Calculated properties

* NbMo2CN2 (P3m1), +4.5% shear strain between [0001] and [11-20]: MACE-MPA-0 (machine-learned potential) energy relative to the unstrained cell 6.016 meV/atom, shear stress 4.001 GPa
* hexagonal LaSe2Te2V (P-6m2): DFT (r2SCAN) magnetic moment 0.34 μB/atom
* InAlBN3 (P3m1): MACE-MPA-0 (machine-learned potential) formation energy -0.37 eV/atom
* orthorhombic GeSi2Sn2 (Imm2), uniaxial [100] strain of -1.2%: DFT-PBEsol volume 25.8 Å³/atom
* hexagonal GaO3Sc (P6_3/mmc): mBJ hole mass (harmonic mean over directions) 1.293 m_e
* tetragonal BaCaCd2O4 (P4/mmm): MACE-MPA-0 (machine-learned potential) formation energy -1.83 eV/atom
* orthorhombic AlAs4In6Sb3 (Imm2), ε_biax = +0.5% in the (001) plane: DFT (LDA) volume 29.4 Å³/atom
* monoclinic CoGeNiSi (Pm), ε_biax = -1% in the (001) plane: LAK density of states within about 0.4 eV of the Fermi level 0.287 states/eV per atom
* monoclinic GeNbO6Si (P2): MACE-MPA-0 (machine-learned potential) (remark: doubtful: it relaxed to a cell whose proportions differ from the given one's by over 8%; without LO-TO splitting) highest zone-center phonon 933 cm-1
* tetragonal BiGe2Nb2Sb (P4mm), ε_biax = +0.8% in the (100) plane: DFT-PBEsol lattice constant c 8.349 Å, density 9.406 g/cm³, mean distance to the nearest neighbour 2.760 Å, shortest distance from Ge to its first shell of neighbours 2.645 Å, longest distance from Ge to its first shell of neighbours 2.754 Å, strain normal to the (100) plane -0.586 %
* TaNb3O8 (C2/m), at 5 GPa: DFT (r2SCAN) density of states within about 0.4 eV of the Fermi level 0.409 states/eV per atom
* TaP (P-62m): LAK density of states within about 0.2 eV of the Fermi level 0.306 states/eV per atom
* orthorhombic CaCo2Ga3 (Cmcm): DFT-PBE volume 16.5 Å³/atom
* C14 Laves phase NbFe2 (P63/mmc), -4.5% biaxial strain in the (0001) plane: TPSS (remark: doubtful) magnetic moment 0.24 μB/atom
* monoclinic AlGa3O6 (Cm), uniaxial [001] strain of -1%: DFT-PBEsol calculated smallest direct gap 2.677 eV [experiment: Al0.5Ga1.5O3 (alloy, monoclinic beta, C2/m): band gap 5.15 eV (film, XPS energy loss onset)]
* orthorhombic Co3Ni2Si10 (Immm), ε_biax = +1% in the (001) plane: DFT (r2SCAN) lattice constant a 3.801 Å, lattice constant b 5.381 Å, lattice constant c 18.71 Å, density 4.989 g/cm³, mean distance to the nearest neighbour 2.289 Å, shortest distance from Ni to its first shell of neighbours 2.323 Å
* Sn3Zn2S5 (I4/mmm): DFT-PBEsol lowest optical phonon at the zone centre (negative if imaginary) -125.7 cm⁻¹
* tetragonal HfSiO4 (hafnium silicate) (I4_1md): DFT-PBE (remark: without LO-TO splitting) highest zone-center phonon 864 cm-1 [experiment: HfSiO4 (I41/amd): highest zone-centre phonon 1018 cm⁻¹ (Raman spectroscopy)]
* monoclinic FeNaO6Sn2 (C2/c), biaxially strained by +1.6% in the (001) plane, cell otherwise fixed: DFT-PBEsol (remark: not the ground state; doubtful) hole mass (harmonic mean over directions) 7.633 m_e
* rhombohedral Mg6O7Zn (R-3m), uniaxial [0001] strain of +0.8%: rigid-ion Morse (force field) volume 9.5 Å³/atom
* orthorhombic Mg2O5Zn3 (Imm2), ε_biax = +3.6% in the (010) plane: DFT-PBEsol energy relative to the unstrained cell 21.14 meV/atom, mean in-plane stress, positive in tension 8.059 GPa
* tetragonal AuLiO8Re2 (I-4): SevenNet-l3i5 (machine-learned potential) formation energy -1.37 eV/atom
* monoclinic O3S3Sc4 (P2/m): DFT-PBEsol (remark: doubtful: the gap is so narrow that the bands may be crossed or inverted) calculated band gap 0.14 eV
* monoclinic AlIn2O6Sc (Cm), +1% axial strain along [100] at fixed cross-section: MACE-MPA-0 (machine-learned potential) energy relative to the unstrained cell 0.645 meV/atom, uniaxial stress, positive in tension 1.573 GPa